{"formula": "(0 0 1)-oriented orthorhombic Cu2GaAlO4 surface", "sg": "Pnnm, No. 58", "case": "5.8 Å thick", "xc": "HSEsol", "calculated bandgap [eV]": 2.57, "expt.": "bulk CuAl0.5Ga0.5O2 (alloy, R-3m): band gap 2.84 eV (optical absorption)"}
{"formula": "trigonal ZrTe2", "sg": "P-3m1, No. 164", "case": "2D sheet, 2L", "xc": "DFT (PBE)", "calculated bandgap [eV]": 0.00}
{"formula": "(1 0 0)-oriented orthorhombic ordered Mg0.5Zn0.5O surface", "sg": "Pmn2_1, No. 31", "case": "9.8 Å thick", "xc": "HSE06@PBE", "calculated bandgap [eV]": 3.88, "expt.": "Mg0.5Zn0.5O (alloy): band gap 4.5 eV (film, metastable solid solution)"}
{"formula": "(0 1 0)-oriented orthorhombic Ga2AlAs3 surface", "sg": "Imm2, No. 44", "case": "18.1 Å thick", "xc": "HSE06@PBE", "calculated bandgap [eV]": 1.47}
{"formula": "orthorhombic ordered Ga0.5Al0.5As", "sg": "Pmc2_1, No. 26", "xc": "GW (G0W0 from PBE)", "calculated bandgap [eV]": 1.74}
{"formula": "(11-20)-oriented rhombohedral Mg2CdZnO4 surface", "sg": "R3m, No. 160", "case": "4.7 Å thick", "xc": "HSE06 hybrid DFT", "calculated bandgap [eV]": 2.43}
{"formula": "(1 1 0)-oriented zinc-blende GaN surface", "case": "9.7 Å thick", "xc": "r2SCAN meta-GGA", "calculated bandgap [eV]": 1.79, "expt.": "bulk GaN (cubic, F-43m): band gap 3.3 eV"}
{"formula": "orthorhombic MgZnSnO4", "sg": "Imma, No. 74", "xc": "DFT (PBE)", "calculated bandgap [eV]": 0.90}
{"formula": "rhombohedral BaSr2Zr2Nb2O12", "sg": "R3m, No. 160", "xc": "DFT-LDA", "calculated bandgap [eV]": 2.05}
{"formula": "(0 0 1)-oriented baddeleyite-type TiO2 surface", "sg": "P2_1/c, No. 14", "case": "4.9 Å thick", "xc": "HSE06 hybrid DFT", "calculated bandgap [eV]": 4.33, "expt.": "bulk TiO2 (phase not stated): band gap 3.2 eV"}
{"formula": "monoclinic HfSn2Se6", "sg": "C2/m, No. 12", "case": "2D sheet, 2L", "xc": "HSE06@PBE", "calculated bandgap [eV]": 0.89}
{"formula": "LiInS2", "case": "(11-20) thin film, approximately 8 Å thick, indexed in the unit cell of the ordered structure", "xc": "PBE+D4", "calculated bandgap [eV]": 2.40}
{"formula": "(0 1 0)-oriented monoclinic Tl3AsSe2S surface", "sg": "Cm, No. 8", "case": "4.8 Å thick", "xc": "HSE06@PBE", "calculated bandgap [eV]": 2.62}
{"formula": "(1 1 0)-oriented B3 ZnO surface", "case": "8.0 Å thick", "xc": "HSE06@PBE", "calculated bandgap [eV]": 2.88, "expt.": "bulk ZnO (zinc blende, F-43m): band gap 3.27 eV"}
{"formula": "(0 1 0)-oriented monoclinic ordered Sn0.25Ge0.75Te surface", "sg": "Cm, No. 8", "case": "10.6 Å thick", "xc": "DFT (PBEsol)", "calculated bandgap [eV]": 0.38}
{"formula": "(1 0 0)-oriented t-ZrO2 surface", "case": "5.4 Å thick", "xc": "revTPSS", "calculated bandgap [eV]": 2.71, "expt.": "bulk ZrO2 (tetragonal, P42/nmc): band gap 5.8 eV"}
{"formula": "(1 0 1)-oriented tetragonal Bi2O2Se surface", "sg": "I4/mmm, No. 139", "case": "7.4 Å thick", "xc": "HSE06@PBE", "calculated bandgap [eV]": 2.54}
{"formula": "monoclinic In6Te4SeS", "sg": "Cm, No. 8", "xc": "HSE06 hybrid DFT", "calculated bandgap [eV]": 0.93}
{"formula": "Bi3Sb3Se5S4", "case": "2D sheet", "xc": "HSE06 hybrid DFT", "calculated bandgap [eV]": 1.15}
{"formula": "SrTe", "case": "(001) thin film, approx. thickness 13 Å, Ca instead of the outermost Sr", "xc": "PW91", "calculated bandgap [eV]": 2.06}
{"formula": "hexagonal TiPdGe", "sg": "P-62m, No. 189", "xc": "DFT (PBE)", "calculated bandgap [eV]": 0.00}
{"formula": "monoclinic InAlTe3", "sg": "Cm, No. 8", "case": "2D sheet, 2L", "xc": "PBEsol+D3", "calculated bandgap [eV]": 0.00}
{"formula": "sellaite (MgF2)", "xc": "HSE06@PBE", "calculated bandgap [eV]": 9.11, "expt.": "optical gap 11.8 eV (single crystal, approximate one-photon absorption edge)"}
{"formula": "(0 0 1)-oriented tetragonal CaWO4 surface", "case": "8.6 Å thick", "xc": "DFT (PBEsol)", "calculated bandgap [eV]": 3.84}